Simulation summary

TaVO5 (space group Pm) | PW91 | formation energy -2.59 eV atom⁻¹
wurtzite InN (space group P63mc) | PET-OMat-S+D3(BJ) (machine-learned potential) | Voigt–Reuss–Hill shear modulus 56.57 GPa | polycrystalline Young's modulus (Hill) 148.0 GPa | elastic tensor component C11 211.0 GPa | elastic tensor component C12 96.61 GPa | elastic tensor component C13 84.01 GPa | elastic tensor component C33 205.1 GPa [observed: C12 = 104 GPa (298 K); InN (P63mc): C11 = 225 GPa (film, grazing-incidence inelastic x-ray scattering), C13 = 108 GPa (film, grazing-incidence inelastic x-ray scattering), C33 = 265 GPa (film, grazing-incidence inelastic x-ray scattering)]
Mo3NbC2N2 (space group P3m1, no. 156), +1.2% biaxial strain in the (0001) plane | r²SCAN | lattice parameter a 2.940 Å | length of lattice vector c 11.36 Å | mass density 8.451 g/cm^3 | mean nearest-neighbour (NN) spacing 2.181 Å | shortest bond length from Mo to its first coordination sphere 2.152 Å | maximum first-shell bond length around molybdenum 2.266 Å
rocksalt AgCl, +1.5% uniaxial strain along [110], other dimensions held | PBEsol+D3 | electron effective mass 0.25 m0 [observed: unstrained AgCl (Fm-3m): electron mass = 0.43 m_e (polaron)]
Bi2Mg2Ca (space group P-3m1, no. 164) | PBE+D3 | electron effective mass 0.04 m0
NiFe2 (space group Fm-3m) | GGA-PBEsol | DOS near EF (about ±0.2 eV) 1.149 states/eV per atom | mean carrier speed at the Fermi energy 2.533 10⁵ m/s | near-EF spin polarization -71.43 % | elastic tensor component C11 179.5 GPa | elastic tensor component C12 142.5 GPa | elastic tensor component C44 -12.85 GPa
ordered PtGe0.5Si0.5 (space group Pmn2_1, no. 31), -1.5% biaxial strain in the (001) plane | PET-MAD-S 1.6 (machine-learned potential) | strain energy per atom 5.158 meV atom⁻¹ | average of the two in-plane principal stresses (tension taken as positive) -3.549 GPa
TiSnSi2O8 (space group Pmmm) | GGA-PBEsol | formation energy -2.47 eV atom⁻¹
LaYO3 (space group P3m1), at 10 GPa | PET-MAD-S 1.6 (machine-learned potential) | V/N 13.9 Å³ per atom
Nb2C (space group P-3m1, no. 164), +0.5% biaxial strain in the (0001) plane | r²SCAN | V/N 14.2 Å³ per atom
VScCl8 (space group P2, no. 3) | SevenNet-l3i5+D3(BJ) (machine-learned potential) | formation energy -1.49 eV atom⁻¹
cubic PbTiO3 (space group Pm-3m) | revTPSS | bulk elastic modulus 191 GPa [observed: PbTiO3 (tetragonal perovskite, P4mm): bulk modulus = 82.4 GPa (powder, 298 K, Birch-Murnaghan fit, K0' fixed at 4, diamond-anvil X-ray diffraction)]